{"formula": "Ti3Te4", "sg": "C2/m, monoclinic", "case": "with the lattice vectors of Ga3Te4", "xc": "r2SCAN", "net magnetization [μ_B/atom]": 0.57}
{"formula": "Mn2CrSi", "sg": "I4/mmm", "xc": "MGGAC", "net magnetization [μ_B/atom]": 1.15}
{"formula": "C3H5AuFAs", "sg": "P2_1/m, monoclinic", "xc": "r²SCAN+D3(BJ)", "volume [A^3/atom]": 9.5}
{"formula": "InF3", "sg": "R-3c", "xc": "PBEsol", "volume [A^3/atom]": 15.0, "expt.": "volume 15.19 Å³/atom (diffraction)"}